Boltzmann transport with scattering in proportion to the density of states (r2SCAN's bands fitted to HSE06's, with spin-orbit coupling) gives tetradymite Bi$_{2}$Te$_{2}$S (temperature: 600, bands: hse06) a thermoelectric power of the undoped compound at 600 K, with relaxation time inversely proportional to the density of states of -189 uV/K.
r2SCAN+rVV10 gives stannite Cu$_{2}$CdSiTe$_{4}$ (I-42m) a bulk modulus B$_{0}$ of 57 GPa.
In the lab, Ba2Si3O8 (P21/c) shows a static permittivity of 8.2 (polycrystal, 98.6% dense, Hakki-Coleman resonator). r2SCAN0 predicts that Ba$_{2}$Si$_{3}$O$_{8}$ (dibarium trisilicate) (P2$_{1}$/c) has a static dielectric constant ε$_{0}$ of 8.0.
r²SCAN predicts that a Ba$_{3}$MgRe$_{2}$O$_{9}$(01-12) slab (P-3m1) (remark: may be polar) has a specific surface energy of 1.11 J m⁻².
Measurements on KBO2 (R-3c) find a volume of 14.37 Å³/atom (diffraction). r2SCAN+rVV10 gives KBO$_{2}$ (potassium metaborate) (R-3c) a V/N of 13.7 Å^3/atom.
r²SCAN predicts that HgPb$_{7}$ (Fm-3m) has a bulk modulus B$_{0}$ of 44 GPa.
r²SCAN predicts that an ordered Hf$_{0.875}$Ti$_{0.125}$O$_{2}$(001) slab (P1) has a specific surface energy of 1.51 J m⁻².
r2SCAN+rVV10 predicts that HfSeS (P3m1) has a calculated density of 6.74 g/cm3, a ΔE vs. competing phases of 2 meV/atom and a crystal binding energy relative to isolated atoms of 5.83 eV atom⁻¹.